Simulation summary

rev-vdW-DF2 run on tetragonal Ca₄Pd₂N (I4/mmm, no. 139) finished: calculated band gap = 0.00 eV
HSE12s run on orthorhombic LuFeO₃ (Pnma, no. 62) finished: calculated band gap = 3.32 eV [measured: band gap 2.06 eV (orthorhombic perovskite, powder, UV-vis absorbance)]
WC run on Pb2CGe (R3m), (11-20) surface, 4.0 Å film finished: calculated band gap = 0.47 eV
PBEsol+DMFT run on (0001)-oriented rhombohedral Fe₅Co₂ surface (R3̄m, no. 166), 11.3 Å thick finished: calculated band gap = 0.00 eV
HSEsol run on Rb₂MgHF₃, (100)-oriented film, thickness ≈ 10 Å, indexed as {100} in the underlying tetragonal cell, Cs substituted for the outermost Rb finished: calculated band gap = 4.22 eV
HSEsol run on (112̄0)-oriented trigonal TiV₃C₂P₂ surface (P3m1, no. 156), 4.6 Å thick finished: calculated band gap = 0.00 eV
HSEsol+SOC run on PbSn2Te3 (Immm), (100) surface, 4.5 Å film finished: calculated band gap = 1.07 eV
HSE06 hybrid DFT run on monoclinic Si₃GeC₄ (Cm, no. 8) finished: calculated band gap = 2.95 eV
HSE12s run on Mo3Sb (Pm-3n) finished: calculated band gap = 0.00 eV
OFR2 run on InRuGa (Cmcm) finished: calculated band gap = 0.00 eV
HSE06+D3 run on rhombohedral Hf₃ZrS₈ (R3̄m, no. 166), 2D slab, thickness 1 layer finished: calculated band gap = 2.05 eV
HSE06 hybrid DFT run on trigonal Ca₂TeCl₂ (P3̄m1, no. 164) finished: calculated band gap = 3.58 eV
HSE06 hybrid DFT run on tetragonal ZrRh₅Al₄ (P4/mmm, no. 123) finished: calculated band gap = 0.00 eV
GGA-PBEsol run on tetragonal Zr₂PtNi₂ (P4/mbm, no. 127) finished: calculated band gap = 0.00 eV
HSE06 hybrid DFT run on (110)-oriented tetragonal Sc₅PdGa₄ surface (P4/mmm, no. 123), 4.7 Å thick finished: calculated band gap = 0.00 eV
HSE06 hybrid DFT run on (100)-oriented orthorhombic SrAg₂In₅ surface (Immm, no. 71), 11.0 Å thick finished: calculated band gap = 0.00 eV
PBEsol+DMFT run on (100)-oriented ThCr2Si2-type RbCo₂Se₂ surface (I4/mmm, no. 139), 7.6 Å thick finished: calculated band gap = 0.00 eV
HSE06 hybrid DFT run on rhombohedral PbZrO₃ (R3̄c, no. 167) finished: calculated band gap = 3.83 eV
HSEsol run on tetragonal Mg₂Cd₂S₃Se (P4/mmm, no. 123) (remark: doubtful) finished: calculated band gap = 0.72 eV
r2SCAN+rVV10 run on Rh7Co2 (P-31m), (10-10) surface, 7.9 Å film (remark: not the ground state) finished: calculated band gap = 0.00 eV
HSE06 hybrid DFT run on (112̄0)-oriented NiAs-type NbS surface, 6.5 Å thick finished: calculated band gap = 0.00 eV
r2SCAN+rVV10 run on orthorhombic Hf₃Co₆B₃SiGe₂ (Fmm2, no. 42) finished: calculated band gap = 0.00 eV
HSE06+D3(BJ) run on SnPtTa4S12 (P-1) finished: calculated band gap = 0.00 eV
SCAN+rVV10 run on NbTe5 (Cmcm) finished: calculated band gap = 0.00 eV
HSE06 hybrid DFT run on Sr2Ir, (110) film, about 8 Å thick, with Pt for the outermost Ir finished: calculated band gap = 0.00 eV
AM05 run on (100)-oriented tetragonal Na₂BaSiSe₄ surface (I4̄2m, no. 121), 3.7 Å thick finished: calculated band gap = 2.15 eV
HSE06 hybrid DFT run on (100)-oriented tetragonal ScNi₂Ge₂ surface (I4/mmm, no. 139), 3.9 Å thick finished: calculated band gap = 0.00 eV
GGA-PBEsol run on tetragonal Rb₂PoCl₆ (I4/m, no. 87) finished: calculated band gap = 3.26 eV
optB88-vdW run on RuIr (P-3m1), (10-10) surface, 4.7 Å film finished: calculated band gap = 0.00 eV
HISS+SOC run on cubic Rb₃Bi (Fm3̄m, no. 225) finished: calculated band gap = 0.24 eV
LDA (VWN) run on tetragonal VRu₂Si (P4₂/mmc, no. 131) finished: calculated band gap = 0.00 eV
GGA-PBEsol run on orthorhombic CsBeBr₃ (Cmc2₁, no. 36) finished: calculated band gap = 4.55 eV